Simulation summary

formula & symmetry & case & functional & remark & result & measured \\
\hline
Al$_{2}$Sn$_{3}$N$_{4}$ & P$\bar{3}$m1 & - & r2SCAN+rVV10 & - & E$_{f}$ -0.63 eV/atom & - \\
Cs$_{2}$TlNiCl$_{6}$ & P4/mmm & - & r2SCAN+rVV10 & - & largest site-resolved magnetic moment 1.51 μB; saturation magnetic polarisation J$_{s}$ 0.00 T; energy by which FM order is favored over the best competing order -58 meV per magnetic atom & - \\
NiSc$_{2}$SbO$_{6}$ & P$\bar{3}$1m & - & r2SCAN+U+rVV10 & - & magnetic moment per atom 0.00 μ_B/atom & - \\
SrLa$_{3}$As$_{3}$ & R3c & no spin & DFT-r2SCAN & - & E$_{f}$ -1.50 eV/atom & - \\
CsRb$_{2}$I$_{2}$ & P4/nmm & - & rev-vdW-DF2 & - & E$_{f}$ -1.21 eV/atom & - \\
SrSnAs & P4/nmm & - & DFT-r2SCAN & - & magnetic moment per atom 0.00 μ_B/atom & - \\
SrO$_{2}$ & R$\bar{3}$ & - & DFT-r2SCAN & - & density ρ 3.16 g/cm³; E$_{hull}$ (compound itself excluded from the hull) 198 meV/atom; atomisation energy per atom 4.39 eV/atom & SrO2 (tetragonal, I4/mmm): density = 4.78 g/cm³ (298 K) \\
VNiSi & Pnma & double counting: fixed, bands: pbesol, kelvin: 600 & PBEsol+DMFT at 600 K with a fixed double counting, paramagnetic & - & paramagnetic DMFT band gap 0.0 eV; DFT+DMFT mass enhancement factor 1.45; coefficient of the T-linear electronic heat capacity per formula unit in DMFT 8.7 mJ/(mol K²); DMFT long-time local moment along one axis in the paramagnetic state, maximum over sites 0.48 μB; max. local √⟨m_z²⟩ (DMFT) 1.97 μB & - \\
Y$_{2}$S$_{3}$ & R$\bar{3}$c & - & SCAN & - & V/N 25.3 Å³ per atom & Y2S3 (P21/m): volume = 23.57 Å³/atom (293 K, diffraction) \\
TaAs$_{2}$ & C2/m & - & DFT-r2SCAN & - & V/N 18.1 Å³ per atom & - \\
BaCuB$_{2}$O$_{5}$ & C2 & - & a test of r2SCAN+U's magnetic order (no splitting calculated) & not an altermagnet & mean AM spin splitting at the HSE06 level 0.000 eV & - \\
LiAl3Si2N6 & Pmc21 & - & DFT-HSE06 & - & V/N 9.9 Å³ per atom & - \\